formula  space group  case  experimental value  theory  remark  result
intermetallic Ni₄Cu₃Zn (100)  I4/mmm, No. 139  7.9 Å slab  -  r2SCAN meta-GGA  doubtful  DOS within ~0.2 eV of EF 1.380 states/eV per atom
S1 Sb2 Te2  -  2D sheet  -  r2SCAN meta-GGA  -  a-axis length 4.161 Å; lattice parameter b 7.359 Å; thickness excluding van der Waals radii 7.543 Å
Zr₂Si (dizirconium silicide)  I4/mcm, No. 140  molybdenum atom occupying a silicon lattice site (Mo_Si), 1 in every 8 substituted  -  r2SCAN-L  -  DOS within ~0.4 eV of EF 0.762 states/eV per atom
As1 In1 S3  Immm, No. 71  -  -  DFT-LDA  -  hole conductivity effective mass (directional harmonic mean) 0.957 mₑ
Ag2 Ge1 Hg1 S2 Se2  C2, No. 5  gallium atom occupying a mercury lattice site (Ga_Hg), 1 in every 4 substituted  -  HSE06 hybrid DFT  doubtful  total spin magnetic moment of the cell 0.500 Bohr magnetons; maximum atom-resolved spin moment 0.059 Bohr magnetons
Al3 Ga1 N3 P1  Cm, No. 8  neutral gallium-site vacancy (V_Ga) (next to 4 N), 32-atom cell, chemical potentials of the pure elements  -  HSE06 hybrid DFT  doubtful: it includes the strain energy of another functional's geometry  energy of formation 6.15 eV
intermetallic MoPt₂Ag  P4/mmm, No. 123  -  -  PET-MAD-S 1.6 (machine-learned potential)  -  elastic modulus C44 86.59 GPa; Poisson's ratio (Hill) 0.289; speed of sound (longitudinal, polycrystalline) 4.109 km/s; transverse acoustic velocity vT in polycrystalline form 2.239 km/s; elastic-constant Debye temperature TD 297.1 K
C1 Ge3 (112̄0)  R3̄m, No. 166  9.1 Å slab  -  HSE06 hybrid DFT  -  calculated band gap 0.00 eV
Cr1 F5 K2 O1  Cmcm, No. 63  sulfur atom occupying a fluorine lattice site (S_F) (site 2 of 3), 10% S-doped  -  DD-r2SCANH  -  calculated largest gap near EF 3.815 eV; calculated E_LUMO − E_HOMO 3.815 eV; total spin magnetic moment of the cell 3 Bohr magnetons; maximum atom-resolved spin moment 1.515 Bohr magnetons
Ag2BrCl3  Pm  sheet, 3 layers  -  DFT-LDA  -  DOS within ~0.2 eV of EF 0.810 states/eV per atom
Ba₂Sc₂O₅ (barium scandium oxide)  C2/c, No. 15  nitrogen atom occupying an oxygen lattice site (N_O) (site 2 of 4), 1 in every 20 substituted  -  HSE06 hybrid DFT  -  a-axis length 9.492 Å; lattice parameter b 8.364 Å; cell parameter along the c axis 8.089 Å; average distance from the impurity site to the 2 nearest atoms 2.178 Å; ΔV_atom/V_atom 0.802 %
ZnVO₃ (zinc vanadium oxide)  P1̄, No. 2  (001) surface, 15.0 Å slab  -  r2SCAN+rVV10  -  conduction band minimum below the vacuum level 4.32 eV
Sr2Pd4CuGe3  C222  Fe substituting for Pd (site 2 of 3), 1 in 12  -  r2SCAN meta-GGA  -  substitutional energy 1.15 eV
Cd1 Hg4 Se2 Te3  R3m, No. 160  -  -  MACE-MPA-0 (machine-learned potential)  -  elastic modulus C44 11.44 GPa; Poisson's ratio (Hill) 0.338; speed of sound (longitudinal, polycrystalline) 2.807 km/s; transverse acoustic velocity vT in polycrystalline form 1.389 km/s; elastic-constant Debye temperature TD 142.5 K
intermetallic Ba₃CaAu  Pm3̄m, No. 221  -  -  DFT (PBEsol)  -  a-axis length 6.318 Å
phi-AgIn2  I4/mcm  Lu substituting for In, 1 in 16  -  PET-MAD-S 1.6 (machine-learned potential)  -  substitutional energy -1.08 eV
KInO₂ (potassium indium oxide)  P6₃/mmc, No. 194  (112̄0) surface, 5.0 Å slab  -  HISS  doubtful: it includes the strain energy of another functional's geometry  surface energy σ 0.97 J/m²
intermetallic MgScPd₄Sn₂ (112̄0)  R3̄m, No. 166  4.6 Å slab  -  r2SCAN+SOC  doubtful: it includes the strain energy of another functional's geometry  surface energy σ 1.04 J/m²
LaSeF (lanthanum fluoride selenide)  P6₃/mmc, No. 194  (112̄0) surface, 4.2 Å slab  bulk LaSeF (P63/mmc): band gap = 2.81 eV (powder, diffuse reflectance)  DFT-LDA  -  calculated direct band gap 1.737 eV
Y2TeSe  R3m  neutral Y vacancy (site 2 of 2), 28-atom cell, from the pure elements  -  HSE06 hybrid DFT  doubtful: it includes the strain energy of another functional's geometry  energy of formation 1.66 eV
BaZn₂GaP (barium zinc gallium phosphide)  I4mm, No. 107  neutral phosphorus-site vacancy (V_P), 25-atom simulation cell  -  WC  -  DOS within ~0.4 eV of EF 0.272 states/eV per atom
Fe₂CoGe (iron cobalt germanide)  F4̄3m, No. 216  -  -  PBEsol+DMFT  -  largest screened d-shell local moment in the paramagnetic phase 2.488 Bohr magnetons; largest equal-time local magnetic moment of any d shell 2.705 Bohr magnetons
zircon-type ytterbium orthovanadate  -  strontium atom occupying an ytterbium lattice site (Sr_Yb), 1 in every 6 substituted  -  DFT (PBEsol)  -  a-axis length 7.077 Å; cell parameter along the c axis 6.221 Å; average distance from the impurity site to the 8 nearest atoms 2.458 Å; ΔV_atom/V_atom 3.200 %
intermetallic BaSrAg₂Zn₂  P3̄m1, No. 164  neutral zinc-site vacancy (V_Zn), 24-atom cell, chemical potentials of the pure elements  -  TM  doubtful: it includes the strain energy of another functional's geometry  energy of formation 0.50 eV
B1 Fe6 Si2  P31m, No. 157  neutral iron-site vacancy (V_Fe) (13-fold site), 27-atom cell, chemical potentials of the pure elements  -  N12  doubtful: it includes the strain energy of another functional's geometry  energy of formation 1.99 eV
Cs₂PtF₆ (cesium hexafluoroplatinate(IV))  P3̄m1, No. 164  (112̄0) surface, 12.4 Å slab  -  TM  doubtful: it includes the strain energy of another functional's geometry  surface energy σ 0.35 J/m²
Mn3Co  Pm-3m  -  -  HSE06 hybrid DFT  doubtful  DOS within ~0.4 eV of EF 0.726 states/eV per atom
intermetallic Ti₃In₃Al₂ (101̄0)  P6̄2m, No. 189  19.2 Å slab  -  PET-OMat-S (machine-learned potential)  -  surface energy σ 1.17 J/m²
LaIrGe₂ (lanthanum iridium germanide)  Cmcm, No. 63  (001) surface, 6.6 Å slab  -  DFT (PBEsol)  -  work function φ 4.01 eV
Al2 As1 Ga4 Sb5  P3m1, No. 156  bismuth atom occupying an antimony lattice site (Bi_Sb) (site 3 of 5), 1 in every 20 substituted  -  r2SCAN meta-GGA  -  a-axis length 4.307 Å; cell parameter along the c axis 21.05 Å; average distance from the impurity site to the 4 nearest atoms 2.702 Å; ΔV_atom/V_atom 0.412 %
BaIr₄Si₄ (barium iridium silicide)  I4/m, No. 87  (001) surface, 4.1 Å slab  -  r2SCAN+SOC  -  work function φ 4.16 eV
intermetallic La₂Pt₄Ga₃Al  P4̄m2, No. 115  neutral platinum-site vacancy (V_Pt) (site 2 of 3), 30-atom simulation cell  -  r2SCAN meta-GGA  -  avg. 1NN radial relaxation around the defect (+ outward, − inward) -0.184 Å; largest host-atom relaxation distance 0.230 Å